DFT results

When the (001) surface of monoclinic YNiAu intermetallic (#14) (thickness t = 13.7 Å) is calculated with r2SCAN+rVV10, the mean density of states in a window of roughly ±0.2 eV centred on EF is 0.639 states/eV per atom.

We ran HISS on the (010) surface of RbAu2PSe4 (I222) (12.0 Å film) and found that its calculated minimum vertical band gap is 3.019 eV.

When the (001) surface of monoclinic gadolinium phosphide (GdP₅) (#11) (thickness t = 10.4 Å) is calculated with GGA-PBEsol (remark: doubtful: the cell's symmetry or starting geometry may have kept it from a lower structure), the film thickness t from the outermost nuclear positions is 8.443 Å and the separation of the closest pair of atoms is 2.140 Å.

When Rb substituting for K in Fr2KFeF6 (Fm-3m) (1 in 4) is calculated with PBE0, the calculated maximum gap around the Fermi energy is 5.857 eV, the calculated energy gap between occupied and unoccupied states is 5.857 eV, the net μ_spin per cell is 20 μB and the largest on-site spin moment is 4.348 μB.

When Ru replacing In (RuIn) (site 1 of 5) in triclinic In₅AlP₄Sb₂ (#1) (substitution level 1/20) is calculated with HSE06, the calculated maximum gap around the Fermi energy is 0.657 eV and the calculated energy gap between occupied and unoccupied states is 0.000 eV.

We ran r2SCAN+SOC on Ga substituting for Al (12-fold site) in CaRhAl5 (P4/mmm) (1 in 20) (remark: doubtful: it includes the strain energy of another functional's geometry) and found that its substitution energy E_sub is -0.2 eV.

When orthorhombic Y₆AsPSb₄ (#65) is calculated with r²SCAN, the B0 is 69 GPa.

When the (112̄0) surface of rhombohedral Ba₂RhNi₂ intermetallic (#166) (thickness t = 6.3 Å) is calculated with r²SCAN, the mean density of states in a window of roughly ±0.2 eV centred on EF is 1.167 states/eV per atom.

When the (100) surface of BaPdAlSi2 (I-4m2) (6.4 Å film) is calculated with PBEsol+SOC, the mean density of states in a window of roughly ±0.2 eV centred on EF is 0.572 states/eV per atom.

We ran GGA-PBEsol on the CrB-type LaGa (100) surface (#63) (thickness t = 8.9 Å) and found that its workfunction is 2.9 eV.

When neutral In on the Se site (InSe) (3-fold site) in rhombohedral yttrium indium selenide (YInSe₂) (#160) (28 atoms/cell) is calculated with GGA-PBEsol, the calculated energy gap between occupied and unoccupied states is 0.000 eV.

As measured, CdTe (F-43m) has an electron affinity of 4.28 eV (p-type). When the (001) surface of orthorhombic cadmium telluride (CdTe) (#62) (thickness t = 7.7 Å) is calculated with TPSS (remark: doubtful: the cells may differ in a second way, such as a distortion that only some of them made, so their differences needn't come from the stated change), the electron affinity χ is 3.9 eV.

We ran GGA-PBEsol on neutral Ti on the W site (TiW) in trigonal titanium tungsten phosphide (TiWP₂) (#164) (36 atoms/cell) and found that its mean density of states in a window of roughly ±0.4 eV centred on EF is 0.477 states/eV per atom.

We ran WC on trigonal barium aluminum gallium oxide (Ba₂Al₃GaO₈) (#143) (remark: doubtful) and found that its orientationally averaged effective hole mass (harmonic average) is 2.296 m_0.

When a neutral Rh-on-Mg antisite in Mg2RhAu (Fm-3m) (32-atom cell) is calculated with r2SCAN+SOC, the mean density of states in a window of roughly ±0.4 eV centred on EF is 0.483 states/eV per atom.

We ran GGA-PBEsol on tetragonal Au₂Cu₃ intermetallic (#139) and found that its mean density of states in a window of roughly ±0.2 eV centred on EF is 0.302 states/eV per atom.

When the (112̄0) surface of rhombohedral lithium niobium oxide (LiNbO₂) (#160) (thickness t = 5.8 Å) is calculated with r²SCAN, the E_surf is 2.4 J m-2.

When trigonal calcium copper zinc phosphide (Ca₃Cu₂Zn₂P₄) (#164) is calculated with LDA, the calculated energy gap between occupied and unoccupied states is 0.000 eV.

When As replacing Ge (AsGe) (4-fold site) in orthorhombic calcium copper platinum germanide (Ca₂Cu₄PtGe₃) (#21) (substitution level 1/9) is calculated with r2SCAN+SOC, the mean density of states in a window of roughly ±0.4 eV centred on EF is 0.376 states/eV per atom.

When V3CrRu4 (Im-3m) is calculated with LDA, the mean density of states in a window of roughly ±0.4 eV centred on EF is 1.396 states/eV per atom, the spin polarization ratio near the Fermi energy is 20.94 % and the largest on-site spin moment is 2.124 μB.

When tetragonal SrY₄In₅ intermetallic (#123) is calculated with HSE06 (remark: doubtful: it includes the strain energy of another functional's geometry), the formation enthalpy is -0.6 eV/atom.

When a two-dimensional structure of monoclinic palladium tin selenide (PdSnSe₃) (#11) (2 layers thick) is calculated with optB88-vdW, the workfunction is 5.3 eV.

We ran r²SCAN on P substituting for Se (site 2 of 8) in Pt5Se8Te2 (P3m1) (1 in 32) and found that its mean density of states in a window of roughly ±0.4 eV centred on EF is 0.265 states/eV per atom.

We ran r²SCAN on a neutral vacancy on the Cu sublattice (VCu) in orthorhombic scandium copper silicide (ScCu₂Si) (#63) (32-site supercell, all Δμ = 0 relative to the elemental phases) and found that its E_f is 1.3 eV.

We ran HSE06 on rhombohedral Au₂InSn intermetallic (#160) and found that its mean density of states in a window of roughly ±0.2 eV centred on EF is 0.330 states/eV per atom and its ⟨vF⟩ is 11.83 10⁵ m/s.

We ran PET-OMat-S+D3(BJ) (machine-learned potential) on triclinic Zr₄I₄BrCl₃ (#1) and found that its B0 is 28 GPa.

We ran r²SCAN on the (111) surface of cubic CaTl₃ intermetallic (#221) (thickness t = 16.5 Å) (remark: doubtful) and found that its mean density of states in a window of roughly ±0.2 eV centred on EF is 0.597 states/eV per atom.

When the (10-10) surface of Ru3Co (P63/mmc) (4.6 Å film) is calculated with GGA-PBEsol, the workfunction is 5.0 eV.

When S substituting for Te (site 3 of 3) in Ba2MnTe3 (Pnma) (1 in 24) is calculated with r²SCAN (remark: not the ground state), the net μ_spin per cell is 40 μB and the largest on-site spin moment is 4.485 μB.

Experiment gives bulk ScVO4 (I41/amd) an optical gap of 3.49 eV (77 K, lowest band of the luminescence excitation spectrum). When the (110) surface of zircon-type ScVO4 (I41/amd) (9.6 Å film) is calculated with HSE06, the calculated minimum vertical band gap is 4.123 eV.

When monoclinic LiScTiRuO₆ (#4) is calculated with GGA-PBEsol, the calculated bandgap is 0.0 eV.

We ran HSE06 on the (110) surface of monoclinic Ag₂In₃ intermetallic (#12) (thickness t = 9.0 Å) (remark: doubtful) and found that its mean density of states in a window of roughly ±0.2 eV centred on EF is 0.284 states/eV per atom.